compound & space group & theory & energy of formation [eV/atom] & observed \\
\hline
LaCo2Si4 & #62 & r2SCAN & -0.54 & - \\
BaCaHfSnO6 & F-43m & r2SCAN & -2.99 & - \\
CsYBe2Br8 & #148 & r2SCAN+rVV10 & -1.63 & - \\
Sr3Au8Bi & R3m & r2SCAN & -0.55 & - \\
BaTiO3 & #12 & r2SCAN & -3.29 & BaTiO3 (P4mm): formation enthalpy -1660 kJ/mol (298 K, Barin's thermochemical tables) \\
Sr5Ga5Si & #187 & r2SCAN & -0.47 & - \\
Y5InAl4 & #123 & r2SCAN & -0.47 & - \\
CaTi2O4 & #88 & r2SCAN+U & -3.21 & - \\
Rh2VO6 & #150 & r2SCAN & -1.51 & - \\
simple cubic Sn & - & r2SCAN & 0.14 & Sn (gray, Fd-3m): formation enthalpy -2.1 kJ/mol (298 K, relative to white Sn) \\
Tm3Co11B4 & #191 & r2SCAN & -0.33 & - \\
Ce2PICl & #156 & r2SCAN+rVV10 & -1.97 & - \\
C11H13N2O5PZn & #4 & r2SCAN+rVV10 & -0.51 & - \\
CaAuGa & #187 & r2SCAN & -0.75 & - \\
HfNbSi2As2 & #99 & r2SCAN & -0.69 & - \\
Fe3NiP4 & Pm & r2SCAN & -0.43 & - \\
WMoB2 & #119 & r2SCAN & -0.46 & - \\
KSn3As3 & #62 & r2SCAN+rVV10 & -0.32 & - \\
TlAgAcCl5 & #15 & r2SCAN+rVV10 & -1.83 & - \\
Cs2NiMnS4 & Fddd & r2SCAN+rVV10 & -1.02 & - \\
K3Pm2TmSe6 & C2/m & r2SCAN+rVV10 & -2.04 & - \\
C8H4N4S2 & #14 & r2SCAN+rVV10 & 0.17 & - \\
Tl3GeTe3 & #2 & r2SCAN+rVV10 & -0.28 & - \\
InAl2SnSe6 & C2/c & r2SCAN+rVV10 & -0.71 & - \\
Zr4MnNi & #97 & r2SCAN & -0.14 & - \\
HfO2 & #60 & r2SCAN & -3.76 & HfO2 (phase not stated): formation enthalpy -1113.5 kJ/mol (298 K) \\
In6GaBi2 & #38 & r2SCAN+rVV10 & 0.05 & - \\
Cu6AlSn & #187 & r2SCAN & -0.06 & - \\
Sc2GaAl2 & #38 & r2SCAN & -0.56 & - \\
(H3O)Nd(SO4)2 & #14 & r2SCAN+rVV10 & -1.85 & - \\
Sr2Mg5Si3 & P4mm & r2SCAN & -0.32 & - \\
La4CBiSb & #63 & r2SCAN+rVV10 & -0.88 & - \\